Calculated properties

Calculations on B3Hf2In in P-3m1 with a learned potential, on a structure that the potential relaxed and DFT didn't yield a volume of the MLFF-optimized structure without DFT optimization of 12.94 A^3/atom, a ΔEf with both energy and relaxation from an ML potential instead of DFT of -0.825 eV atom⁻¹ and a MLIP energy above competing phases (MLIP-relaxed structure, no DFT relaxation) of 47 meV per atom.

With a learned potential, on a structure that the potential relaxed and DFT didn't, we obtain for BBeH2O5Y in P21 a volume of the MLFF-optimized structure without DFT optimization of 8.02 A^3/atom, a ΔEf with both energy and relaxation from an ML potential instead of DFT of -2.685 eV atom⁻¹ and a MLIP energy above competing phases (MLIP-relaxed structure, no DFT relaxation) of 42 meV per atom.

With a learned potential, on a structure that the potential relaxed and DFT didn't, we obtain for Fe2GeN in P63/mmc a volume of the MLFF-optimized structure without DFT optimization of 10.59 A^3/atom, a ΔEf with both energy and relaxation from an ML potential instead of DFT of 0.080 eV atom⁻¹ and a MLIP energy above competing phases (MLIP-relaxed structure, no DFT relaxation) of 186 meV per atom.

Calculations on Hg2Li3NaO4 in Cm with a learned potential, on a structure that the potential relaxed and DFT didn't yield a volume of the MLFF-optimized structure without DFT optimization of 15.65 A^3/atom, a ΔEf with both energy and relaxation from an ML potential instead of DFT of -1.420 eV atom⁻¹ and a MLIP energy above competing phases (MLIP-relaxed structure, no DFT relaxation) of 49 meV per atom.

Calculations on BiNbO4 in P63 with a learned potential, on a structure that the potential relaxed and DFT didn't yield a volume of the MLFF-optimized structure without DFT optimization of 17.49 A^3/atom, a ΔEf with both energy and relaxation from an ML potential instead of DFT of -2.042 eV atom⁻¹ and a MLIP energy above competing phases (MLIP-relaxed structure, no DFT relaxation) of 198 meV per atom. Experimentally, BiNbO4 (P-1) has a volume of 13.55 Å³/atom (diffraction).

Calculations on Be2C3Si2 in I-4m2 with a learned potential, on a structure that the potential relaxed and DFT didn't yield a volume of the MLFF-optimized structure without DFT optimization of 8.71 A^3/atom, a ΔEf with both energy and relaxation from an ML potential instead of DFT of -0.169 eV atom⁻¹ and a MLIP energy above competing phases (MLIP-relaxed structure, no DFT relaxation) of 188 meV per atom.

With a learned potential, on a structure that the potential relaxed and DFT didn't, we obtain for BeO5Si2 in P-1 a volume of the MLFF-optimized structure without DFT optimization of 12.41 A^3/atom, a ΔEf with both energy and relaxation from an ML potential instead of DFT of -3.147 eV atom⁻¹ and a MLIP energy above competing phases (MLIP-relaxed structure, no DFT relaxation) of 38 meV per atom.

With a learned potential, on a structure that the potential relaxed and DFT didn't, we obtain for O5Sr2Te in Pnnm a volume of the MLFF-optimized structure without DFT optimization of 16.92 A^3/atom, a ΔEf with both energy and relaxation from an ML potential instead of DFT of -2.236 eV atom⁻¹ and a MLIP energy above competing phases (MLIP-relaxed structure, no DFT relaxation) of 195 meV per atom.

With a learned potential, on a structure that the potential relaxed and DFT didn't, we obtain for FeScSe3 in Fddd a volume of the MLFF-optimized structure without DFT optimization of 24.46 A^3/atom, a ΔEf with both energy and relaxation from an ML potential instead of DFT of -0.985 eV atom⁻¹ and a MLIP energy above competing phases (MLIP-relaxed structure, no DFT relaxation) of 182 meV per atom.

Calculations on Bi2RuO5 in Pbcn with a learned potential, on a structure that the potential relaxed and DFT didn't yield a volume of the MLFF-optimized structure without DFT optimization of 14.69 A^3/atom, a ΔEf with both energy and relaxation from an ML potential instead of DFT of -0.997 eV atom⁻¹ and a MLIP energy above competing phases (MLIP-relaxed structure, no DFT relaxation) of 147 meV per atom.

Calculations on V2NiH6 in I4/mmm with a learned potential, on a structure that the potential relaxed and DFT didn't yield a volume of the MLFF-optimized structure without DFT optimization of 5.97 A^3/atom, a ΔEf with both energy and relaxation from an ML potential instead of DFT of 0.059 eV atom⁻¹ and a MLIP energy above competing phases (MLIP-relaxed structure, no DFT relaxation) of 218 meV per atom.

Calculations on NbPd2Te2 in P21/m with a learned potential, on a structure that the potential relaxed and DFT didn't yield a volume of the MLFF-optimized structure without DFT optimization of 19.94 A^3/atom, a ΔEf with both energy and relaxation from an ML potential instead of DFT of -0.371 eV atom⁻¹ and a MLIP energy above competing phases (MLIP-relaxed structure, no DFT relaxation) of 132 meV per atom.

Calculations on Ag14Sn6Te19 in Pm-3 with a learned potential, on a structure that the potential relaxed and DFT didn't yield a volume of the MLFF-optimized structure without DFT optimization of 42.93 A^3/atom, a ΔEf with both energy and relaxation from an ML potential instead of DFT of 0.095 eV atom⁻¹ and a MLIP energy above competing phases (MLIP-relaxed structure, no DFT relaxation) of 250 meV per atom.

With a learned potential, on a structure that the potential relaxed and DFT didn't, we obtain for SrCd2Te2O7 in P1 a volume of the MLFF-optimized structure without DFT optimization of 14.91 A^3/atom, a ΔEf with both energy and relaxation from an ML potential instead of DFT of -1.598 eV atom⁻¹ and a MLIP energy above competing phases (MLIP-relaxed structure, no DFT relaxation) of 90 meV per atom.

Calculations on BLiO8Si3 in P1 with a learned potential, on a structure that the potential relaxed and DFT didn't yield a volume of the MLFF-optimized structure without DFT optimization of 11.18 A^3/atom, a ΔEf with both energy and relaxation from an ML potential instead of DFT of -3.008 eV atom⁻¹ and a MLIP energy above competing phases (MLIP-relaxed structure, no DFT relaxation) of 38 meV per atom.

Calculations on Fe4Si3Ti in R-3m with a learned potential, on a structure that the potential relaxed and DFT didn't yield a volume of the MLFF-optimized structure without DFT optimization of 10.85 A^3/atom, a ΔEf with both energy and relaxation from an ML potential instead of DFT of -0.482 eV atom⁻¹ and a MLIP energy above competing phases (MLIP-relaxed structure, no DFT relaxation) of 11 meV per atom.

Calculations on Hg2O7SrTe2 in C2 with a learned potential, on a structure that the potential relaxed and DFT didn't yield a volume of the MLFF-optimized structure without DFT optimization of 19.27 A^3/atom, a ΔEf with both energy and relaxation from an ML potential instead of DFT of -1.276 eV atom⁻¹ and a MLIP energy above competing phases (MLIP-relaxed structure, no DFT relaxation) of 131 meV per atom.

Calculations on Al4AuMg in Cmcm with a learned potential, on a structure that the potential relaxed and DFT didn't yield a volume of the MLFF-optimized structure without DFT optimization of 18.03 A^3/atom, a ΔEf with both energy and relaxation from an ML potential instead of DFT of -0.179 eV atom⁻¹ and a MLIP energy above competing phases (MLIP-relaxed structure, no DFT relaxation) of 78 meV per atom.

With a learned potential, on a structure that the potential relaxed and DFT didn't, we obtain for Co2Pd5S2Sn in I4/mmm a volume of the MLFF-optimized structure without DFT optimization of 14.40 A^3/atom, a ΔEf with both energy and relaxation from an ML potential instead of DFT of -0.351 eV atom⁻¹ and a MLIP energy above competing phases (MLIP-relaxed structure, no DFT relaxation) of 113 meV per atom.

Calculations on As2NbSr in R-3m with a learned potential, on a structure that the potential relaxed and DFT didn't yield a volume of the MLFF-optimized structure without DFT optimization of 22.44 A^3/atom, a ΔEf with both energy and relaxation from an ML potential instead of DFT of -0.864 eV atom⁻¹ and a MLIP energy above competing phases (MLIP-relaxed structure, no DFT relaxation) of 167 meV per atom.

With a learned potential, on a structure that the potential relaxed and DFT didn't, we obtain for B4GeRe3 in P-6m2 a volume of the MLFF-optimized structure without DFT optimization of 10.46 A^3/atom, a ΔEf with both energy and relaxation from an ML potential instead of DFT of -0.221 eV atom⁻¹ and a MLIP energy above competing phases (MLIP-relaxed structure, no DFT relaxation) of 92 meV per atom.

With a learned potential, on a structure that the potential relaxed and DFT didn't, we obtain for CuZrO3 in Imm2 a volume of the MLFF-optimized structure without DFT optimization of 11.64 A^3/atom, a ΔEf with both energy and relaxation from an ML potential instead of DFT of -2.442 eV atom⁻¹ and a MLIP energy above competing phases (MLIP-relaxed structure, no DFT relaxation) of 148 meV per atom.

With a learned potential, on a structure that the potential relaxed and DFT didn't, we obtain for V2AsTe in P63/mmc a volume of the MLFF-optimized structure without DFT optimization of 18.60 A^3/atom, a ΔEf with both energy and relaxation from an ML potential instead of DFT of -0.339 eV atom⁻¹ and a MLIP energy above competing phases (MLIP-relaxed structure, no DFT relaxation) of 193 meV per atom.

With a learned potential, on a structure that the potential relaxed and DFT didn't, we obtain for AlO3Ti in R-3 a volume of the MLFF-optimized structure without DFT optimization of 9.49 A^3/atom, a ΔEf with both energy and relaxation from an ML potential instead of DFT of -3.237 eV atom⁻¹ and a MLIP energy above competing phases (MLIP-relaxed structure, no DFT relaxation) of 81 meV per atom.

With a learned potential, on a structure that the potential relaxed and DFT didn't, we obtain for AlLaMnO4 in Pnma a volume of the MLFF-optimized structure without DFT optimization of 12.85 A^3/atom, a ΔEf with both energy and relaxation from an ML potential instead of DFT of -3.108 eV atom⁻¹ and a MLIP energy above competing phases (MLIP-relaxed structure, no DFT relaxation) of 160 meV per atom.

Calculations on AlGaK2Pt4 in I-4 with a learned potential, on a structure that the potential relaxed and DFT didn't yield a volume of the MLFF-optimized structure without DFT optimization of 20.49 A^3/atom, a ΔEf with both energy and relaxation from an ML potential instead of DFT of 0.109 eV atom⁻¹ and a MLIP energy above competing phases (MLIP-relaxed structure, no DFT relaxation) of 646 meV per atom.

Calculations on Li6O7Sb2 in P1 with a learned potential, on a structure that the potential relaxed and DFT didn't yield a volume of the MLFF-optimized structure without DFT optimization of 10.10 A^3/atom, a ΔEf with both energy and relaxation from an ML potential instead of DFT of -2.031 eV atom⁻¹ and a MLIP energy above competing phases (MLIP-relaxed structure, no DFT relaxation) of 45 meV per atom.

With a learned potential, on a structure that the potential relaxed and DFT didn't, we obtain for Co6Pd8Sn in P-3 a volume of the MLFF-optimized structure without DFT optimization of 13.49 A^3/atom, a ΔEf with both energy and relaxation from an ML potential instead of DFT of -0.119 eV atom⁻¹ and a MLIP energy above competing phases (MLIP-relaxed structure, no DFT relaxation) of 68 meV per atom.

Calculations on NiGaSbS4 in Pnma with a learned potential, on a structure that the potential relaxed and DFT didn't yield a volume of the MLFF-optimized structure without DFT optimization of 20.16 A^3/atom, a ΔEf with both energy and relaxation from an ML potential instead of DFT of -0.494 eV atom⁻¹ and a MLIP energy above competing phases (MLIP-relaxed structure, no DFT relaxation) of 73 meV per atom.

With a learned potential, on a structure that the potential relaxed and DFT didn't, we obtain for Hf2Mn3Pd in P63/mmc a volume of the MLFF-optimized structure without DFT optimization of 15.21 A^3/atom, a ΔEf with both energy and relaxation from an ML potential instead of DFT of -0.295 eV atom⁻¹ and a MLIP energy above competing phases (MLIP-relaxed structure, no DFT relaxation) of 95 meV per atom.

With a learned potential, on a structure that the potential relaxed and DFT didn't, we obtain for AlNiTe2 in I-42d a volume of the MLFF-optimized structure without DFT optimization of 26.19 A^3/atom, a ΔEf with both energy and relaxation from an ML potential instead of DFT of -0.335 eV atom⁻¹ and a MLIP energy above competing phases (MLIP-relaxed structure, no DFT relaxation) of 135 meV per atom.

Calculations on BIr in I41md with a learned potential, on a structure that the potential relaxed and DFT didn't yield a volume of the MLFF-optimized structure without DFT optimization of 10.46 A^3/atom, a ΔEf with both energy and relaxation from an ML potential instead of DFT of -0.171 eV atom⁻¹ and a MLIP energy above competing phases (MLIP-relaxed structure, no DFT relaxation) of 19 meV per atom.